DFT results

At the HSE level, a nanosheet of ordered Hf0.5Ti0.5S2 shows a theoretical min. direct gap of 1.263 eV.
In experiments on unstrained BaZrO3 (cubic perovskite, Pm-3m), the smallest direct gap is 5.3 eV (Gamma-Gamma). According to HSE06@PBE, cubic BaZrO3 in Pm-3m (+1.2% uniaxial strain along [111]) has a theoretical min. direct gap of 5.225 eV.
According to HSE06@PBE, NaInCl4 in R-3m (at 4.5 GPa) has a theoretical min. direct gap of 4.008 eV.
According to GGA-PBEsol, Ba5P4 in Pnma, No. 62 (uniaxial [001] strain of +1.6%) has a theoretical min. direct gap of 0.974 eV.
At the HSE06@PBE level, HfSi2N4 in R3m, No. 160 shows a theoretical min. direct gap of 3.543 eV.
Experimentally, CdZnSe2 (alloy, F-43m) has a band gap of 2.1 eV (experimental value quoted from Adachi's 2009 compilation). At the r²SCAN level, CdZnSe2 in Cm shows a theoretical min. direct gap of 1.344 eV.
In experiments on Ti0.5Zr0.5O2 (alloy, Pbcn), the band gap is 3.65 eV (diffuse reflectance at room temperature). According to r²SCAN, ordered Ti0.5Zr0.5O2 in I41/a, No. 88 has a theoretical min. direct gap of 3.743 eV.
In experiments on unstrained GaInO3 (β-Ga2O3 type, C2/m), the band gap is 3.3 eV (approximate). At the GGA-PBEsol level, hexagonal GaInO3 ((0001) in-plane biaxial strain of -2%) shows a theoretical min. direct gap of 1.919 eV.
In the lab, MgZnO2 (alloy, P63mc) shows a band gap of 4.5 eV (film). At the HSE06@PBE level, MgZnO2 in P3m1 (+1.5% biaxial strain in the (0001) plane, other dimensions held) shows a theoretical min. direct gap of 3.489 eV.
According to GGA-PBE, ordered Ba0.5Ca0.5TiO3 in P4/mmm, No. 123 (external pressure of 3 GPa) has a theoretical min. direct gap of 1.893 eV.
At the HSE06@PBE level, ordered W0.75Mo0.25O3 in Pmm2, No. 25 ((001) in-plane biaxial strain of -2.4%) shows a theoretical min. direct gap of 1.957 eV.
In experiments on Ba0.5Sr0.5TiO3 (alloy, Pm-3m), the smallest direct gap is 3.96 eV (film, optical transmittance). At the PBE0 level, ordered Ba0.5Sr0.5TiO3 in R3m, No. 160 shows a theoretical min. direct gap of 4.275 eV.